Computed values

Q: What does hybrid DFT (HSE06) give for AlGe2Si2As (Pmn21)?
A: The calculated least direct gap is 1.20 eV.

Task: estimate the DFT (r2SCAN) result for LaRhSn (P-62m, hexagonal).
Answer: bulk modulus 100 GPa

Task: estimate the r2SCAN+rVV10 result for ScSiSe3 (R-3, rhombohedral).
Answer: magnetic moment 0.0 μB/atom

As measured, BaZrN2 (P4/nmm) has a smallest direct gap of 1.99 eV (298 K, diffuse reflectance).
Task: estimate the hybrid DFT (HSE06) result for BaZrN2 (P4/nmm, tetragonal).
Answer: calculated least direct gap 2.07 eV

Task: estimate the DFT (r2SCAN) result for Mg3Zr4N7 (R3, rhombohedral).
Answer: resistivity at 300 K 42 μΩ cm

Task: estimate the DFT (r2SCAN) result for PdPtTe2 (P-3m1, trigonal).
Answer: volume 22 Å³/atom

Q: What does DFT-PBEsol give for YB2C2 (I4/mcm, tetragonal)?
A: The phonon-limited resistivity at 300 K along the best direction is 12.81 μΩ cm, the ratio of the highest to the lowest resistivity by direction is 1.14, the phonon-limited resistivity at 77 K by Ziman's formula is 0.98 μΩ cm, the rise of the phonon-limited resistivity with temperature at 300 K is 0.464 % per K, the Drude lifetime of the electrons at 300 K is 11.5 fs and the plasma energy in PBEsol is 5.65 eV.

Task: estimate the DFT (r2SCAN) result for Ca2Zr3C2O3 (R-3m, rhombohedral).
Answer: density 5.38 g/cm³, energy above competing phases 12 meV/atom, cohesive energy 6.79 eV/atom and states at Fermi level 0.13 per eV per atom